{"compound": "AgCuTl2S4", "space_group": "I-4", "method": "LDA", "remark": "doubtful: it includes the strain energy of another functional's geometry", "energy of formation [eV per atom]": -0.3}
{"compound": "Ba₁₀InAl₁₀Bi", "space_group": "Pmm2", "method": "r2SCAN", "energy of formation [eV per atom]": -0.4}
{"compound": "HfTa₅C₆", "space_group": "C2/m", "method": "PBEsol", "remark": "doubtful: it includes the strain energy of another functional's geometry", "energy of formation [eV per atom]": -0.7}
{"compound": "Sr2TiSnO6", "space_group": "P4/mmm", "method": "LDA", "energy of formation [eV per atom]": -3.1}
{"compound": "Sb2S2Te", "space_group": "I4/mmm", "method": "PBE", "energy of formation [eV per atom]": 0.0}
{"compound": "PrSmO₃", "space_group": "P2/m", "method": "PBEsol", "energy of formation [eV per atom]": -3.3}
{"compound": "FeAg", "space_group": "R3̄m", "method": "MACE-MPA-0 (machine-learned potential)", "energy of formation [eV per atom]": 0.4}
{"compound": "Zr₂Ir", "space_group": "I4/mcm", "method": "r2SCAN", "energy of formation [eV per atom]": -0.8}
{"compound": "In₃Li₅O₄", "space_group": "Pm", "method": "PBEsol", "remark": "doubtful: it includes the strain energy of another functional's geometry", "energy of formation [eV per atom]": -1.2}
{"compound": "HfVW2Si4", "space_group": "Pmm2", "method": "PBE", "energy of formation [eV per atom]": -0.2}
{"compound": "CdZn₄SSe₄", "space_group": "Imm2", "method": "LDA", "remark": "doubtful: it includes the strain energy of another functional's geometry", "energy of formation [eV per atom]": -0.6}
{"compound": "Ta₂Nb₂Si₃Ge", "space_group": "Pm", "method": "PBEsol", "energy of formation [eV per atom]": -0.4}
{"compound": "CsYOS", "space_group": "Pmm2", "method": "MACE-MPA-0 (machine-learned potential)", "energy of formation [eV per atom]": -2.1}
{"compound": "TaNbMo₂Ni₁₂", "space_group": "Pmm2", "method": "PBEsol", "remark": "doubtful: it includes the strain energy of another functional's geometry", "energy of formation [eV per atom]": -0.2}
{"compound": "Mn₂AlO₄", "space_group": "Imma", "method": "SCAN", "remark": "doubtful: it includes the strain energy of another functional's geometry", "energy of formation [eV per atom]": -2.5}
{"compound": "Y₂Sc₃BN₆", "space_group": "P3m1", "method": "SevenNet-l3i5 (machine-learned potential)", "energy of formation [eV per atom]": -1.2}
{"compound": "SnSiO₄", "space_group": "P2", "method": "TPSS", "remark": "doubtful: it includes the strain energy of another functional's geometry", "energy of formation [eV per atom]": -2.1}
{"compound": "GeZnO₂", "space_group": "P4/nmm", "method": "rev-vdW-DF2", "energy of formation [eV per atom]": -1.2}
{"compound": "MnP-type NiSi", "space_group": "Pnma", "method": "PBE", "remark": "doubtful: it includes the strain energy of another functional's geometry", "energy of formation [eV per atom]": -0.5, "experiment": "formation enthalpy -86.3 kJ/mol, or -0.447 eV/atom"}
{"compound": "Mo₂SSe₃", "space_group": "P3m1", "method": "optB88-vdW", "energy of formation [eV per atom]": -0.7}
{"compound": "ZrNb₅N₆", "space_group": "C2/m", "method": "PBE", "remark": "doubtful: it includes the strain energy of another functional's geometry", "energy of formation [eV per atom]": -1.1}
{"compound": "In8P3NAs4", "space_group": "R3m", "method": "r2SCAN", "energy of formation [eV per atom]": -0.3}
{"compound": "Ir₆PbGe", "space_group": "P6̄m2", "method": "SevenNet-l3i5 (machine-learned potential)", "energy of formation [eV per atom]": 0.3}
{"compound": "TiPtS₄", "space_group": "P2/m", "method": "PET-OMat-S (machine-learned potential)", "remark": "doubtful: it includes the strain energy of another functional's geometry", "energy of formation [eV per atom]": -0.7}
{"compound": "Ru₂ClBr₅", "space_group": "Amm2", "method": "PBE+D3(BJ)", "energy of formation [eV per atom]": -0.5}
{"compound": "GdCo₄Sn₄Ge₂", "space_group": "Fmm2", "method": "PBE+U", "energy of formation [eV per atom]": -0.3}
{"compound": "SnSi₃Ge₄", "space_group": "Pmm2", "method": "r2SCAN", "energy of formation [eV per atom]": 0.1}
{"compound": "Pb2SbNbTe6", "space_group": "P-3m1", "method": "PET-OMat-S (machine-learned potential)", "energy of formation [eV per atom]": 0.0}
{"compound": "ZrTi₃O₈", "space_group": "Cm", "method": "SevenNet-l3i5 (machine-learned potential)", "energy of formation [eV per atom]": -3.1}
{"compound": "WSbBr", "space_group": "P-6m2", "method": "LDA", "remark": "doubtful: it includes the strain energy of another functional's geometry", "energy of formation [eV per atom]": 0.2}
{"compound": "CuPtNiGa", "space_group": "F4̄3m", "method": "SevenNet-l3i5 (machine-learned potential)", "energy of formation [eV per atom]": -0.4}
{"compound": "BeCd2SSe2", "space_group": "Imm2", "method": "PBEsol", "remark": "doubtful: it includes the strain energy of another functional's geometry", "energy of formation [eV per atom]": -0.6}